First-principles data

Tl₂SeBr₄Cl₂ (I4/mmm) | HSE06 | calculated Eg^dir 2.70 eV | calculated SOC-corrected band gap 2.36 eV
Si₂H₂BrCl (Pm) | HSE06 | calculated Eg^dir 3.43 eV
vacancy-ordered double perovskite Cs₂TeCl₆ | HSE06 | calculated Eg^dir 3.52 eV
Ba3BiP (P-6m2) | r²SCANh | calculated Eg^dir 1.17 eV | crystallographic density Dx 5.25 g/cm³
LaP (P6₃/mmc) | r2SCAN | calculated Eg^dir 0.21 eV
CsSnBr₂Cl (P4/mmm) | HSE06 | calculated Eg^dir 0.72 eV [experiment: CsSnBr2Cl (alloy, Pm-3m): band gap 2.1 eV (diffuse reflectance)]
KSnVO₄ (P2₁3) | r²SCAN+rVV10 | calculated Eg^dir 3.07 eV
Cs3PSe4 (Pnma) | HSE06 | calculated Eg^dir 3.01 eV